wurtzite silicon carbide, +0.5% (10-10) biaxial strain; DFT-PBEsol; Voigt–Reuss–Hill shear modulus 184.0 GPa; Hill-averaged Young's modulus 429.2 GPa; strain energy per atom 0.828 meV atom⁻¹; mean in-plane stress σ∥ (positive = tensile) 2.727 GPa; ν_VRH 0.167; vs observed: unstrained SiC (6H, P63mc): Young's modulus 450 GPa (approximate value); unstrained SiC (phase not stated): Poisson's ratio 0.19 (bulk value); unstrained SiC (α, P63mc): shear modulus 171 GPa
MgAgSb (F-43m); PET-OMAD-S (machine-learned potential); Voigt–Reuss–Hill shear modulus 15.27 GPa; Hill-averaged Young's modulus 42.32 GPa; elastic stiffness c11 69.17 GPa; elastic stiffness c12 58.20 GPa; elastic stiffness c44 29.38 GPa; ν_VRH 0.386; vs observed: MgAgSb (I-4c2): Young's modulus 55 GPa (polycrystal, nanostructure, indentation)
Ti2NbCN2 (P3m1); PET-OMAD-S (machine-learned potential); Voigt–Reuss–Hill shear modulus 161.3 GPa; Hill-averaged Young's modulus 401.9 GPa; elastic stiffness c11 462.9 GPa; elastic stiffness c12 146.3 GPa; elastic stiffness c13 177.7 GPa; elastic stiffness c33 443.1 GPa
niobium diarsenide (C2/m); DFT-PBEsol; Voigt–Reuss–Hill shear modulus 97.63 GPa; Hill-averaged Young's modulus 237.4 GPa; ν_VRH 0.216; longitudinal sound speed in the polycrystalline material 5.960 km s⁻¹; transverse sound velocity vt of the polycrystalline aggregate 3.588 km s⁻¹; Debye characteristic temperature from elastic data 453.1 K
MoH2 (I4/mmm), on the lattice of TiH2; PET-MAD-S 1.6 (machine-learned potential) (remark: doubtful: it relaxed to a cell whose proportions differ from the given one's by over 8%); Voigt–Reuss–Hill shear modulus 111.6 GPa; Hill-averaged Young's modulus 278.7 GPa; elastic stiffness c11 338.7 GPa; elastic stiffness c12 95.76 GPa; elastic stiffness c13 119.5 GPa; elastic stiffness c33 316.8 GPa
cubic barium fluoride; PET-OMAD-S (machine-learned potential); Voigt–Reuss–Hill shear modulus 22.16 GPa; Hill-averaged Young's modulus 59.56 GPa; elastic stiffness c11 91.61 GPa; elastic stiffness c12 49.42 GPa; elastic stiffness c44 22.91 GPa; ν_VRH 0.344; vs observed: shear modulus 25.16 GPa (fluorite, single crystal, 295 K, Hill average of single-crystal constants, ultrasonic pulse), Young's modulus 65 GPa (cubic, polycrystal, 293 K), C11 89.1 GPa (single crystal, 300 K, adiabatic), C12 41.2 GPa (single crystal, 300 K), C44 26 GPa (300 K), Poisson's ratio 0.309 (298 K, adiabatic, Hill average of single-crystal elastic constants, ultrasonic)
ScGaAl2N4 (P-42m), +2.4% (001) biaxial strain; DFT-PBEsol; Voigt–Reuss–Hill shear modulus 74.57 GPa; Hill-averaged Young's modulus 195.0 GPa; elastic stiffness c11 249.1 GPa; elastic stiffness c12 121.0 GPa; elastic stiffness c13 146.5 GPa
InBN2 (P-4m2), +0.5% biaxial strain in the (001) plane; DFT-PBEsol; Voigt–Reuss–Hill shear modulus 113.4 GPa; Hill-averaged Young's modulus 289.2 GPa; elastic stiffness c11 387.1 GPa; elastic stiffness c12 72.50 GPa; elastic stiffness c13 153.2 GPa
niobium diphosphide (C2/m); PET-OMAD-S (machine-learned potential); Voigt–Reuss–Hill shear modulus 88.97 GPa; Hill-averaged Young's modulus 221.8 GPa; ν_VRH 0.246; longitudinal sound speed in the polycrystalline material 6.946 km s⁻¹; transverse sound velocity vt of the polycrystalline aggregate 4.029 km s⁻¹; Debye characteristic temperature from elastic data 532.3 K
rock-salt sodium bromide; DFT-PBEsol; Voigt–Reuss–Hill shear modulus 12.31 GPa; Hill-averaged Young's modulus 31.14 GPa; elastic stiffness c11 47.28 GPa; elastic stiffness c12 9.41 GPa; elastic stiffness c44 9.17 GPa; vs observed: shear modulus 11.6 GPa, Young's modulus 29 GPa, C11 39.7 GPa (300 K), C12 9.7 GPa (rock-salt, single crystal, 293 K), C44 9.7 GPa (rock-salt, single crystal, 293 K)
CdZnSSe (P3m1); DFT-PBEsol; Voigt–Reuss–Hill shear modulus 21.33 GPa; Hill-averaged Young's modulus 57.50 GPa; elastic stiffness c11 91.22 GPa; elastic stiffness c12 49.90 GPa; elastic stiffness c13 42.90 GPa
AlTi (P63/mmc); MACE-MPA-0 (machine-learned potential); Voigt–Reuss–Hill shear modulus 51.46 GPa; Hill-averaged Young's modulus 134.7 GPa; elastic stiffness c11 152.1 GPa; elastic stiffness c12 99.46 GPa; elastic stiffness c13 80.01 GPa; elastic stiffness c33 247.9 GPa; vs observed: AlTi (P4/mmm): Young's modulus 173 GPa; AlTi (γ, P4/mmm): shear modulus 70.1 GPa